Calculations on AgScO2 in P63/mmc with LC-ωPBE yield a computed band gap Eg of 9.07 eV. Experiment gives AgScO2 (R-3m) an optical gap of 3.8 eV (powder, diffuse reflectance).